Simulation summary

PtSb2S4 (P21/c) was studied in r2SCAN+rVV10, where its mean atomic volume equals 23.4 Å³/atom.
HfMoTe5 (Pmn21) (no spin) was studied in r2SCAN+rVV10, where its mean atomic volume equals 28.2 Å³/atom.
Within r2SCAN+rVV10, Ni2InSb3 (P2) is found to have a mean atomic volume of 22.7 Å³/atom.
Sr$_5$GeP$_2$ (P2$_1$/c, No. 14) was studied in hybrid DFT (HSE06), where its mean atomic volume equals 33.1 Å³/atom.
Within r2SCAN+rVV10, Cu$_3$In$_3$Ga$_2$P$_2$S$_6$ (I$\bar{4}$2m, No. 121) is found to have a mean atomic volume of 20.7 Å³/atom.
Sc$_2$Ti$_3$Sb$_2$S$_{12}$ (C2/m, No. 12) was studied in HSE06+D3, where its mean atomic volume equals 21.5 Å³/atom.
FeAlO3 (Pna21) was studied in r2SCAN+U, where its mean atomic volume equals 9.9 Å³/atom. When FeAlO3 (Pna21) is measured, the volume is 9.82 Å³/atom (30 K, diffraction).
Within DFT (r2SCAN), Li$_2$IrTeSe$_5$ (P$\bar{1}$, No. 2) is found to have a mean atomic volume of 22.5 Å³/atom.
Sc2Ge2TeF13 (P-1) was studied in r2SCAN+rVV10, where its mean atomic volume equals 15.2 Å³/atom.
Na$_6$Mn$_2$AlO$_3$F$_7$ (P3m1, No. 156) was studied in r2SCAN+U, where its mean atomic volume equals 12.2 Å³/atom.
Within DFT (r2SCAN), Cu$_2$AuGe (Pmma, No. 51) is found to have a mean atomic volume of 15.8 Å³/atom.
Within r2SCAN+rVV10, FeInIrS$_5$ (P2/m, No. 10) is found to have a mean atomic volume of 19.2 Å³/atom.